DFT results

Compound & Space group & Case & Theory & Remark & Result & observed \\
\hline
L12 Pt3V & - & -1% uniaxial strain along [111] & r2SCAN & - & cell parameter a 3.892 Å; crystallographic density Dx 17.92 g/cm3; mean nearest-neighbor separation 2.741 Å; shortest center-to-vertex distance in the Pt coordination polyhedron 2.741 Å; longest Pt–X distance (X = first-shell neighbor) 2.764 Å; mean lateral strain ε_lat 0.269 % & unstrained Pt3V (Pm-3m): a = 3.879 Å (diffraction) \\
Zn2MgO3 & I-4m2, #119 & -1% biaxial strain in the (001) plane & r2SCAN & - & cell parameter a 3.204 Å; c lattice constant 13.77 Å; crystallographic density Dx 4.771 g/cm3; mean nearest-neighbor separation 1.966 Å; shortest center-to-vertex distance in the O coordination polyhedron 1.958 Å; longest O–X distance (X = first-shell neighbor) 1.980 Å & - \\
PtSrGe3 & Fmm2, #42 & - & r2SCAN & doubtful: the k-mesh, or the interpolation on it, may be too coarse & cell parameter a 6.365 Å; cell length b 6.412 Å & - \\
Ga2FeSi & P63/mmc, #194 & -2.4% biaxial strain in the (0001) plane & r2SCAN & - & cell parameter a 3.879 Å; c lattice constant 7.979 Å; crystallographic density Dx 7.136 g/cm3; mean nearest-neighbor separation 2.406 Å; shortest center-to-vertex distance in the Fe coordination polyhedron 2.239 Å; longest Fe–X distance (X = first-shell neighbor) 2.628 Å & - \\
Ni2MgO3 & C2/m, #12 & - & PBEsol & - & cell parameter a 5.091 Å; cell length b 8.733 Å; c lattice constant 2.956 Å; crystallographic density Dx 5.878 g/cm3; mean nearest-neighbor separation 2.067 Å; β (conventional cell) 125.4 deg & - \\
AlNi2Zr & P63/mmc, #194 & - & r2SCAN & - & cell parameter a 4.073 Å; c lattice constant 8.056 Å; crystallographic density Dx 6.759 g/cm3; mean nearest-neighbor separation 2.505 Å & - \\
IrCoLaGe2 & I-4m2, #119 & - & PBEsol & - & cell parameter a 4.078 Å; c lattice constant 10.53 Å; crystallographic density Dx 10.15 g/cm3; mean nearest-neighbor separation 2.563 Å & - \\
NiRu2W & I4/mmm, #139 & - & r2SCAN & - & cell parameter a 3.862 Å; c lattice constant 7.195 Å; crystallographic density Dx 13.76 g/cm3; mean nearest-neighbor separation 2.639 Å & - \\
Ti2Ge5C7 & R3m, #160 & -2.4% biaxial strain in the (0001) plane & r2SCAN & - & cell parameter a 3.182 Å; c lattice constant 56.75 Å; crystallographic density Dx 5.436 g/cm3; mean nearest-neighbor separation 1.962 Å; shortest center-to-vertex distance in the C coordination polyhedron 1.951 Å; longest C–X distance (X = first-shell neighbor) 2.070 Å & - \\
D019 GaFe3 & P63/mmc, #194 & +1.6% uniaxial strain along [0001] & PBEsol & - & cell parameter a 5.077 Å; c lattice constant 4.178 Å; crystallographic density Dx 8.448 g/cm3; mean nearest-neighbor separation 2.464 Å; shortest center-to-vertex distance in the Fe coordination polyhedron 2.439 Å; longest Fe–X distance (X = first-shell neighbor) 2.639 Å & - \\
LiBeP & P4/nmm & - & PBEsol & - & cell parameter a 3.582 Å; c lattice constant 5.952 Å; crystallographic density Dx 2.041 g/cm3; mean nearest-neighbor separation 2.329 Å; shortest center-to-vertex distance in the P coordination polyhedron 2.217 Å; longest P–X distance (X = first-shell neighbor) 2.217 Å & a = 3.617, c = 6.032 Å (diffraction), density = 1.98 g/cm³ (anti-PbFCl type) \\
L12 PdCu3 & Pm-3m & at 4.5 GPa & r2SCAN & - & cell parameter a 3.641 Å; crystallographic density Dx 10.22 g/cm3; mean nearest-neighbor separation 2.575 Å; shortest center-to-vertex distance in the Cu coordination polyhedron 2.575 Å; longest Cu–X distance (X = first-shell neighbor) 2.575 Å; relative volume change -2.473 % & PdCu3 (L1_2, Pm-3m) at ambient pressure: a = 3.65 Å \\
ZnLiRbS2 & C2/c, #15 & - & r2SCAN & - & cell parameter a 7.535 Å; cell length b 11.17 Å; c lattice constant 6.327 Å; crystallographic density Dx 3.301 g/cm3; mean nearest-neighbor separation 2.582 Å; β (conventional cell) 123.0 deg & - \\
FeMnB2 & Amm2, #38 & +1.5% biaxial strain in the (001) plane & r2SCAN & - & cell parameter a 2.972 Å; cell length b 3.007 Å; c lattice constant 7.609 Å; crystallographic density Dx 6.468 g/cm3; mean nearest-neighbor separation 1.988 Å; shortest center-to-vertex distance in the Fe coordination polyhedron 2.190 Å & - \\
hcp Co & P63/mmc & +1% uniaxial strain along [1-100] & PBEsol & - & cell parameter a 2.474 Å; c lattice constant 3.960 Å; crystallographic density Dx 9.389 g/cm3; mean nearest-neighbor separation 2.437 Å; shortest center-to-vertex distance in the Co coordination polyhedron 2.437 Å; longest Co–X distance (X = first-shell neighbor) 2.474 Å & unstrained Co (P63/mmc): a = 2.507, c = 4.069 Å (293 K); unstrained Co (α, hcp, P63/mmc): density = 8.9 g/cm³ (293 K) \\
Na4K3RbS4 & I4mm, #107 & - & r2SCAN & - & cell parameter a 6.516 Å; c lattice constant 14.87 Å; crystallographic density Dx 2.224 g/cm3; mean nearest-neighbor separation 2.933 Å; shortest center-to-vertex distance in the S coordination polyhedron 2.777 Å; longest S–X distance (X = first-shell neighbor) 3.407 Å & - \\
Zn2La2AsSbO2 & P4mm, #99 & +1.6% biaxial strain in the (001) plane & HSE06 & - & cell parameter a 4.227 Å; c lattice constant 9.247 Å; crystallographic density Dx 6.403 g/cm3; mean nearest-neighbor separation 2.517 Å; shortest center-to-vertex distance in the Sb coordination polyhedron 2.722 Å; longest Sb–X distance (X = first-shell neighbor) 2.722 Å & - \\
SnSSe & I41md, #109 & +0.5% uniaxial strain along [110] & r2SCAN & - & cell parameter a 7.569 Å; c lattice constant 10.68 Å; crystallographic density Dx 4.991 g/cm3; mean nearest-neighbor separation 2.626 Å; shortest center-to-vertex distance in the S coordination polyhedron 2.593 Å; longest S–X distance (X = first-shell neighbor) 2.611 Å & - \\
LaO2 & C2/m, #12 & - & HSE06 & - & cell parameter a 6.799 Å; cell length b 4.102 Å; c lattice constant 6.690 Å; crystallographic density Dx 6.144 g/cm3; mean nearest-neighbor separation 2.085 Å; β (conventional cell) 98.04 deg & - \\
AuAgY2Te & P-6m2, #187 & at 1.5 GPa & PBEsol & - & cell parameter a 4.517 Å; c lattice constant 7.096 Å; crystallographic density Dx 8.083 g/cm3; mean nearest-neighbor separation 2.926 Å; shortest center-to-vertex distance in the Te coordination polyhedron 3.205 Å; longest Te–X distance (X = first-shell neighbor) 3.548 Å & - \\
Sn2Se3 & C2/m & - & r²SCAN+D3(BJ) & - & cell parameter a 6.922 Å; cell length b 3.990 Å; c lattice constant 9.689 Å; crystallographic density Dx 6.059 g/cm3; mean nearest-neighbor separation 2.774 Å; average bond length from Se to its 3 closest atoms 2.799 Å & - \\
chalcostibite CuSbS2 & Pnma, #62 & - & r²SCAN+D3(BJ) & - & cell parameter a 6.034 Å; cell length b 3.766 Å; c lattice constant 14.37 Å; crystallographic density Dx 5.072 g/cm3; mean nearest-neighbor separation 2.318 Å & a = 6.021, b = 3.802, c = 14.501 Å (orthorhombic chalcostibite, powder XRD, on the paper's own axes), density = 4.95 g/cm³ (chalcostibite, natural mineral) \\
Sr4SnTe5 & I4/mmm & - & r2SCAN & - & cell parameter a 4.697 Å; c lattice constant 33.32 Å; crystallographic density Dx 5.002 g/cm3; mean nearest-neighbor separation 3.295 Å; shortest center-to-vertex distance in the Sn coordination polyhedron 3.260 Å; longest Sn–X distance (X = first-shell neighbor) 3.321 Å & - \\
Sn2GeSi & P-4m2, #115 & -0.5% biaxial strain in the (001) plane & r2SCAN & - & cell parameter a 4.272 Å; c lattice constant 6.085 Å; crystallographic density Dx 5.055 g/cm3; mean nearest-neighbor separation 2.615 Å; shortest center-to-vertex distance in the Sn coordination polyhedron 2.607 Å; longest Sn–X distance (X = first-shell neighbor) 2.638 Å & - \\